First-principles data

SnGaEuH (space group No. 156) | r²SCAN | formation energy -0.6 eV/atom
Ni3Ta2 (space group No. 123) | r²SCAN | density 13.30 g/cm³ | energy above competing phases 30 meV/atom | cohesive energy 6.25 eV/atom | states at Fermi level 0.47 per eV per atom
CaCd2Fe(SO4)4 (space group Pm) | r²SCAN | volume 12 Å³/atom
GaNiZr (space group No. 189) | r²SCAN | shear modulus 84 GPa | Young's modulus 213 GPa
Al2RbFrF8 (space group No. 123) | r²SCAN | volume 15 Å³/atom
SnZrOs2 (space group No. 225) | r²SCAN | volume 17 Å³/atom
PdScB (space group No. 216) | r²SCAN | magnetic moment 0.1 μB/atom
Ce3Ni2Si8 (space group Cmmm) | GGA-PBE | density 5.65 g/cm³ | energy above competing phases 42 meV/atom | cohesive energy 5.16 eV/atom | states at Fermi level 1.25 per eV per atom
Mn3Sb2As (space group Cmcm) | r²SCAN | volume 20 Å³/atom
PbCdBa (space group No. 187) | r²SCAN | formation energy -0.6 eV/atom
Pt3NiSrB (space group No. 191) | r²SCAN | volume 16 Å³/atom
NbRbSe2 (space group No. 194) | HSE06+D3 | computed band gap 1.4 eV
IrBiSe2S (space group No. 62) | r2SCAN+rVV10 | density 9.02 g/cm³ | energy above competing phases 38 meV/atom | cohesive energy 4.14 eV/atom
lutetium(III) fluoride (space group No. 62) | r2SCAN+D4 | density 8.04 g/cm³ | energy above competing phases 56 meV/atom [measured: density = 8.3 g/cm³]
Y2CH2 (space group No. 164) | GGA-PBE | volume 14 Å³/atom [measured: volume = 13.88 Å³/atom (diffraction)]
Cs2AgTaS4 (space group Fddd) | HSEsol | computed band gap 3.5 eV